Simulation summary

W4MoN5 in P-6m2 by MACE-MPA-0 (machine-learned potential) => elastic stiffness constant C44 189.7 GPa, Poisson's ratio from the Hill-averaged bulk and shear moduli 0.307, polycrystalline longitudinal sound velocity 7.065 km/s, transverse elastic wave velocity in the polycrystal 3.729 km/s, Debye temperature (elastic) 578.8 K
tetragonal NbTaNa2O6 in #123 by MACE-MPA-0 (machine-learned potential) => elastic stiffness constant C44 72.85 GPa, Poisson's ratio from the Hill-averaged bulk and shear moduli 0.269, polycrystalline longitudinal sound velocity 7.633 km/s, transverse elastic wave velocity in the polycrystal 4.289 km/s, Debye temperature (elastic) 608.2 K
Hg2PF in R3m by PET-MAD-S 1.6 (machine-learned potential) => elastic stiffness constant C44 6.00 GPa, Poisson's ratio from the Hill-averaged bulk and shear moduli 0.421, polycrystalline longitudinal sound velocity 2.477 km/s, transverse elastic wave velocity in the polycrystal 0.916 km/s, Debye temperature (elastic) 108.2 K
rhombohedral Si5Ge2Sn3 in #160 by PET-OMAD-S (machine-learned potential) => elastic stiffness constant C44 14.51 GPa
rhombohedral AlScBi2O6 in #146 by SevenNet-l3i5 (machine-learned potential) => elastic stiffness constant C44 48.72 GPa, Poisson's ratio from the Hill-averaged bulk and shear moduli 0.281, polycrystalline longitudinal sound velocity 4.843 km/s, transverse elastic wave velocity in the polycrystal 2.674 km/s, Debye temperature (elastic) 380.7 K
hexagonal AlGaAg2O4 in #187 by MACE-MPA-0 (machine-learned potential) => elastic stiffness constant C44 29.13 GPa
B2 CoAl in Pm-3m by DFT-PBE => elastic stiffness constant C44 140.7 GPa, Poisson's ratio from the Hill-averaged bulk and shear moduli 0.247, polycrystalline longitudinal sound velocity 7.273 km/s, transverse elastic wave velocity in the polycrystal 4.218 km/s, Debye temperature (elastic) 615.8 K; vs measured: Debye temperature = 630 K (calorimetric, adiabatic low-temperature calorimetry)
Ag6ZnIn in P4/mmm by PET-MAD-S 1.6 (machine-learned potential) => elastic stiffness constant C44 37.78 GPa